Calculated properties

compound  symmetry  system  method  remark  result  experiment
CaWO4  P2/c  +0.8% biaxial strain in the (100) plane  vdW-DF-cx  -  volume per atom 12.7 Å³ per atom  unstrained CaWO4 (I41/a): volume 13.04 Å³/atom (298 K, diffraction)
silver aluminium sulfide (AgAlS2)  P3m1, trigonal  biaxial ε_∥ = +1%, (10-10) plane  B1WC  -  calculated electronic band gap 2.67 eV  AgAlS2 (I-42d): band gap 3.19 eV (the energy of the direct band-edge exciton, at 300 K, by thermoreflectance spectroscopy, on a single crystal)
PbSnS2  Amm2, orthorhombic  -  LDA (VWN)  -  calculated direct gap E_g,dir 0.745 eV  -
yttrium(III) bromide (YBr3)  C2/m, monoclinic  -  r²SCAN+rVV10  -  mean distance between the yttrium site and the 6 closest atoms 2.795 Å  -
Ni3InSn2  P6/mmm, hexagonal  biaxial ε_∥ = -1.5%, (0001) plane  r²SCAN  without LO-TO splitting  top zone-centre optical mode 266 1/cm  -
Zr3AgAl3Si2  P-62m, hexagonal  -  r²SCAN  doubtful  phonon contribution to the basal-plane electrical resistivity at 300 K 258.2 uOhm cm; phonon contribution to the c-axis resistivity at 300 K 221.6 uOhm cm; electron-phonon mass enhancement parameter λ 1.161; mean free path of electrons at 300 K 2.067 nm  -
Cs2NaRhF6  Fm-3m, cubic  biaxial ε_∥ = +4.5%, (001) plane  DFT-LDA  -  calculated electronic band gap 1.81 eV  -
AlIn2As3  P6322  -  PBEsol+D3(BJ)  -  density of states N(E) averaged over approximately E_F ± 0.4 eV 0.368 states/eV per atom; energy relative to the composition-weighted average of AlAs and InAs in their P63/mmc forms 55.93 meV per atom  -
CsK3H3Br  Pmmm, orthorhombic  -  GGA-PBEsol  -  maximum zone-centre phonon frequency ω_max of the modelled cell 671.8 1/cm  -
RbMgBi  P4/nmm, tetragonal  -  TPSS  -  calculated electronic band gap 0.48 eV  -
Ba4BiAsO8  Cmmm, orthorhombic  keeping the Ba4BiSbO8 lattice  GGA-PBEsol  -  lowest zone-center optical phonon frequency (negative if imaginary) -84.30 1/cm; orientationally averaged electronic relative permittivity ε_r,∞ 5.203; orientationally averaged refractive index in the long-wavelength limit 2.281  -
Mg2Y  I4/mmm  -  GGA-PBEsol  -  ρ_0λ averaged over transport directions 11.22 10⁻¹⁶ Ω m²; ρλ figure of merit for basal-plane transport 10.20 10⁻¹⁶ Ω m²; ρλ product along [001] 14.06 10⁻¹⁶ Ω m²; Voigt-Reuss-Hill Poisson ratio ν_VRH 0.276; longitudinal sound velocity v_l (polycrystalline) 4.791 km/s; S-wave velocity of the polycrystalline material 2.665 km/s  -
In4Al2As3Sb3  P3m1  -  GGA-PBEsol  -  lowest zone-center optical phonon frequency (negative if imaginary) 24.43 1/cm  -
ZnTlAs3O6  R3, rhombohedral  -  MACE-MPA-0 (machine-learned potential)  -  formation energy from the elements -1.26 eV atom⁻¹  -
ZrRuRh2B  P4/mmm  -  MACE-MPA-0 (machine-learned potential)  -  lowest zone-center optical phonon frequency (negative if imaginary) 115.2 1/cm  -
Cs2ZnSn  Cmcm, orthorhombic  -  r²SCAN  -  volume per atom 44.1 Å³ per atom  -
ordered Hf0.5Zr0.5N  P4/mmm, tetragonal  -  r²SCAN  -  formation energy from the elements -1.91 eV atom⁻¹  -
In3PBi2  P3m1, trigonal  -  PET-MAD-S 1.6 (machine-learned potential)  -  elastic tensor component C44 17.46 GPa; Voigt-Reuss-Hill Poisson ratio ν_VRH 0.297; longitudinal sound velocity v_l (polycrystalline) 3.179 km/s; S-wave velocity of the polycrystalline material 1.707 km/s; θ_D from elastic constants 175.4 K  -
Ni3Cu  I4/mmm  -  HSE  without LO-TO splitting  top zone-centre optical mode 263 1/cm  -
CoPtAl2  P2_1, monoclinic  -  HSE  -  formation energy from the elements -0.89 eV atom⁻¹  -
Al5As3Sb2  Imm2  -  r²SCAN0  -  calculated electronic band gap 2.25 eV  -
RbY2InS4  P-6m2, hexagonal  biaxial ε_∥ = -2%, (11-20) plane  r²SCAN  without LO-TO splitting  top zone-centre optical mode 315 1/cm  -
ordered PbSi0.25Ge0.75  R3m, rhombohedral  -  HSE  without LO-TO splitting  top zone-centre optical mode 382 1/cm  -
Ba2FeO3  Immm, orthorhombic  -  r²SCAN  -  magnetic moment 0.66 μB/atom  -